When the (11-20) surface of AuAg4In (P3m1) (4.4 Å film) is calculated with PBEsol (remark: doubtful), the DOS within ~0.2 eV of EF is 0.374 states/eV per atom.
We ran LDA on a (100)-oriented Y2Pt2Sn surface (P4/mbm) (3.8 Å slab) (remark: doubtful) and found that its DOS within ~0.2 eV of EF is 0.575 states/eV per atom.
We ran HSE06 on the (10-11) surface of Ru2Rh (P-3m1) (9.2 Å film) and found that its DOS within ~0.2 eV of EF is 0.959 states/eV per atom.
We ran HSE06 on a (110)-oriented Ba3Ag5 surface (Cmcm) (8.9 Å slab) and found that its DOS within ~0.2 eV of EF is 0.500 states/eV per atom.
When a (110)-oriented Sc5SnBi4 surface (I4/m) (13.2 Å slab) is calculated with BEEF-vdW, the DOS within ~0.2 eV of EF is 0.434 states/eV per atom.
When a (110)-oriented Ba3Pd2Ge4 surface (C2/m) (15.9 Å slab) is calculated with HSE06, the DOS within ~0.2 eV of EF is 0.417 states/eV per atom.
We ran PBEsol on a (11-20)-oriented Zr2Ti2C3N surface (R-3m) (4.7 Å slab) and found that its DOS within ~0.2 eV of EF is 0.428 states/eV per atom.
When an atomically thin sheet of ordered HfS1.5Te0.5 (Pm) (number of layers: 2) is calculated with rVV10, the DOS within ~0.2 eV of EF is 0.091 states/eV per atom.
When the (100) surface of BaAu3Si (I4mm) (7.0 Å film) is calculated with r²SCAN+SOC, the DOS within ~0.2 eV of EF is 0.422 states/eV per atom.
When a (100)-oriented NbZnGa surface (P4/nmm) (3.7 Å slab) is calculated with PBEsol (remark: doubtful), the DOS within ~0.2 eV of EF is 0.684 states/eV per atom.
We ran GAM on a thin film exposing the (11-20) face of RuCo2PtAl4 (roughly 8 Å in thickness, a {110} face of the cubic parent, outermost aluminum substituted with gallium) (remark: doubtful) and found that its DOS within ~0.2 eV of EF is 0.609 states/eV per atom.
We ran HSE06 on a (010)-oriented VCoNi2Si5 surface (Imm2) (5.7 Å slab) and found that its DOS within ~0.2 eV of EF is 0.324 states/eV per atom.
When a (10-10)-oriented HfRuGa surface (P-62m) (18.2 Å slab) is calculated with AM05, the DOS within ~0.2 eV of EF is 0.524 states/eV per atom.
When CoPt (R3m) is calculated with PBEsol, the DOS within ~0.2 eV of EF is 1.119 states/eV per atom, the spin polarization near EF is -46.67 % and the maximum local spin moment is 1.931 μ_B. Measurements on CoPt (P4/mmm) find an ordered moment of 1.7 μB (powder, for Co, neutron diffraction).
When the (11-20) surface of Hf2AsP (R3m) (9.1 Å film) is calculated with r2SCAN, the DOS within ~0.2 eV of EF is 0.411 states/eV per atom.
When a thin film exposing the (110) face of ScAuAg (roughly 7 Å in thickness, outermost Ag sites occupied by Pd) is calculated with PBEsol, the DOS within ~0.2 eV of EF is 0.656 states/eV per atom.